At the SevenNet-0 (machine-learned potential) level, Ni7Pt in P-6m2 (uniaxial strain ∥ [11-20]: +1%) shows a cell volume per atom of 11.5 A^3/atom. According to mBJ, Al2InAs3 in Cm (Cm-ordered) has a photon energy at which the absorption coefficient reaches 10 μm⁻¹ of 2.855 eV, a reflectivity at 589 nm of 29.87 %, an index of refraction at 589 nm of 3.409, an optical extinction coefficient at a wavelength of 589 nm of 0.077, an index of refraction at 193 nm of 1.365 and an optical extinction coefficient at a wavelength of 193 nm of 2.644. According to DFT-PBEsol, TlSnAgS3 in Cmcm (+0.8% equibiaxial strain in (001)) has a cell volume per atom of 22.8 A^3/atom. According to HLE17, SnZn3S2Se2 in Cmm2 has a calculated E_g of 1.25 eV. At the GFN1-xTB (tight binding) level, B4SbAsP2 in Pm (+1.5% shear strain between [010] and [001]) shows an orientationally averaged effective hole mass (harmonic average) of 0.255 m_e, a strain-induced change in total energy of 0.882 meV per atom and a stress in shear of 1.414 GPa. According to PET-MAD-S 1.6 (machine-learned potential), Ag2Se3 in R-3m (remark: doubtful: it includes the strain energy of another functional's geometry) has a formation enthalpy of 0.07 eV per atom. At the DFT (LDA) level, PtFeB2 in Amm2 (lattice parameters set to FeCoB2 values) shows a net magnetic moment μ of 0.08 μB per atom. At the DFT-PBEsol level, In2GaAs3 in C2/m (+2% biaxial strain in the (001) plane) shows a unit cell dimension a of 5.784 Å, a unit-cell edge length b of 5.653 Å, a c-axis length of 16.45 Å, a density ρ of 6.471 g cm⁻³, an average nearest-neighbour interatomic distance of 2.658 Å and a smallest first-neighbour distance of gallium of 2.699 Å. At the PET-OMat-S (machine-learned potential) level, CoZr2Ge in P21/m (-1% equibiaxial strain in (010)) shows a strain-induced change in total energy of 1.538 meV per atom and an average in-plane stress (σ_xx + σ_yy)/2 (tensile > 0) of -1.413 GPa. In experiments on WO3 (P21/c) at ambient pressure, the electron mass is 0.9 m_e (298 K, approximate value). At the DFT-PBEsol level, WO3 in Pm-3m (at 20 GPa) (remark: doubtful) shows an effective mass of electrons of 0.23 m_e. According to GAM, Al2In3N4As in Imm2 (-0.8% equibiaxial strain in (001)) has a cell volume per atom of 16.0 A^3/atom. At the MACE-MPA-0 (machine-learned potential) level, Al3RhTi2 in Cmmm shows a bulk modulus of 143 GPa. At the DFT-r2SCAN level, Si5Ge6C in P3m1 (uniaxial strain ∥ [0001]: -1.5%) shows a unit cell dimension a of 3.839 Å, a c-axis length of 18.50 Å, a density ρ of 4.136 g cm⁻³, an average nearest-neighbour interatomic distance of 2.284 Å, a smallest first-neighbour distance of carbon of 1.993 Å and a largest C–ligand distance in the first coordination shell of 1.993 Å. Experimentally, unstrained CuSiO3 (dehydrated dioptase, R-3) has a band gap of 3.52 eV (powder, 300 K, UV-VIS reflectance). At the HSE06+D3(BJ) level, copper(II) metasilicate in Pmma (-0.8% equibiaxial strain in (001)) (remark: not the ground state) shows a calculated E_g of 3.79 eV. At the SCAN level, GaRbBr6 in P1 (remark: doubtful: it includes the strain energy of another functional's geometry) shows a formation enthalpy of -1.15 eV per atom. At the HSE06+D3 level, C3I3N3 in R-3c shows a cell volume per atom of 23.6 A^3/atom. According to DFT-HSE06, La2NP in P4/nmm has a calculated E_g of 0.41 eV. At the rigid-ion Morse (force field) level, ordered Sr0.25Ca0.75O in Pm-3m shows a shear modulus (VRH average) of 57.30 GPa, a VRH Young's modulus of 145.3 GPa, an elastic constant C11 of 232.7 GPa, an elastic constant C12 of 39.90 GPa, an elastic constant C44 of 39.89 GPa and a Voigt-Reuss-Hill Poisson ratio ν_VRH of 0.268. At the DFT-r2SCAN level, Co3WSi5 in I-4m2 shows a bulk modulus of 207 GPa. According to PBEsol+D3, Sn3As4 in P-43m (pressurized to 1 GPa) has an effective mass of electrons of 0.24 m_e. At the DFT-r2SCAN level, Cr2MoTiN4 in Pmm2 (pressurized to 4.5 GPa) shows a net magnetic moment μ of 0.72 μB per atom. At the MACE-MPA-0 (machine-learned potential) level, Au2PtLa in C2/c (uniaxial strain ∥ [100]: +1.6%) shows a cell volume per atom of 22.3 A^3/atom. According to DFT-HSE06, Ni2PtCoW2 in P4mm has a net magnetic moment μ of 0.46 μB per atom. At the DFT-PBEsol level, Pt16ZrBi in C2/m shows a cell volume per atom of 15.7 A^3/atom. According to mBEEF, Fe2YO in Imma (remark: doubtful: the cells may be in different spin or electronic states, so their differences needn't come from the stated change) has a net magnetic moment μ of 0.10 μB per atom. At the DFT-r2SCAN level, FeMn3Pd3 in Cm (remark: not the ground state) shows a DOS near E_F (about ±0.2 eV) of 0.470 states/eV per atom, a spin polarisation in the vicinity of the Fermi level of -39.60 % and a maximum spin magnetic moment on a single atom of 4.090 μ_B. According to PET-OMat-S (machine-learned potential), TiAg2S3 in Cc has a cell volume per atom of 23.0 A^3/atom. According to OFR2, NiSr2O2Br2 in I4/mmm (ferromagnetically ordered) has a net magnetic moment μ of 0.15 μB per atom. At the PET-MAD-S 1.6 (machine-learned potential) level, ordered InP0.4Sb0.6 in Immm ([100], [001] shear strain component = +2.25%) shows a strain-induced change in total energy of 1.500 meV per atom and a stress in shear of 0.867 GPa. According to DFT-PBEsol, Na3NpO4 in Fmmm has a bulk modulus of 70 GPa. According to DFT-HSE06, Pb2Cd2BeSe5 in Cm has a density ρ of 6.008 g cm⁻³, an average nearest-neighbour interatomic distance of 2.524 Å, a unit cell dimension a of 13.26 Å, a unit-cell edge length b of 4.145 Å, a c-axis length of 11.78 Å and a conventional-cell β of 117.1 degrees. According to DFT-PBEsol, SnHgAg2S2Se2 in C2 has a reflectivity at 589 nm of 27.59 %, an index of refraction at 589 nm of 2.792, an optical extinction coefficient at a wavelength of 589 nm of 1.022, an index of refraction at 193 nm of 1.944 and an optical extinction coefficient at a wavelength of 193 nm of 1.795.